Hf3Si4Zr in Pm, No. 6 by PET-OMAD-S (machine-learned potential) → shear modulus (Hill average) 86.82 GPa, Young's modulus (Hill average) 216.5 GPa, Poisson's ratio (Hill average) 0.246, longitudinal speed of sound in a polycrystal 5.326 km/s, transverse speed of sound in a polycrystal 3.089 km/s, elastic Debye temperature 398.0 K
Ag3NO4 in P-43n, No. 218 by PBEsol → density of states within about 0.4 eV of the Fermi level 0.205 states/eV per atom
TiWTaC3 in C2 by PBE → density of states within about 0.4 eV of the Fermi level 0.354 states/eV per atom
Ni in Fm-3m, No. 225 by LDA → volume 10.1 Å³ per atom [measured: volume = 10.94 Å³/atom (diffraction)]
Cr3Si-type Mo3Si by PBE → longitudinal speed of sound in a polycrystal 6.894 km/s, transverse speed of sound in a polycrystal 3.823 km/s, elastic Debye temperature 516.8 K [measured: Debye temperature = 450 K]
InGaAlP3 in Cm by PBEsol → longitudinal speed of sound in a polycrystal 5.929 km/s, transverse speed of sound in a polycrystal 3.318 km/s, elastic Debye temperature 393.4 K
HfN6Ti4Zr in C2, No. 5, sheared by +2.25% between the [001] and [010] axes by rev-vdW-DF2 → density of states within about 0.4 eV of the Fermi level 0.410 states/eV per atom
CaMnO6SrV in Pmmm, No. 47 by PBEsol (remark: doubtful) → net magnetic moment 0.23 μB per atom
O4TiV in P2_1/c, No. 14, biaxially strained by +1.5% in the (001) plane by MACE-MPA-0 (machine-learned potential) → energy relative to the unstrained cell 4.335 meV/atom, mean in-plane stress, positive in tension 4.048 GPa
hcp Pd by PBEsol → bulk modulus 203 GPa [measured: Pd (fcc, Fm-3m): bulk modulus = 187 GPa]
O2SnZn in Imma, No. 74 by PBE+D3(BJ) → mean electron effective mass 0.24 electron masses
CuGaSi in P4/nmm, No. 129, biaxially strained by -1.5% in the (001) plane by LDA → calculated band gap 0.00 eV
GaO6Sc3 in R3, No. 146 by PBE → calculated band gap 4.27 eV
PY in P6_3/mmc, No. 194 by PBE → volume 28.0 Å³ per atom [measured: PY (Fm-3m): volume = 22.57 Å³/atom (diffraction)]
YGa2 in P6/mmm by r2SCAN (remark: doubtful: two programs disagree under PBEsol) → lattice constant a 4.172 Å, shortest distance from Ga to its first shell of neighbours 2.409 Å, longest distance from Ga to its first shell of neighbours 2.409 Å [measured: a = 4.211, c = 4.112 Å (diffraction)]
Hg3STe2 in P3m1, No. 156, under uniaxial strain of +1.5% in the [0001] direction by PET-OMAD-S (machine-learned potential) → lowest optical phonon at the zone centre (negative if imaginary) 15.19 cm⁻¹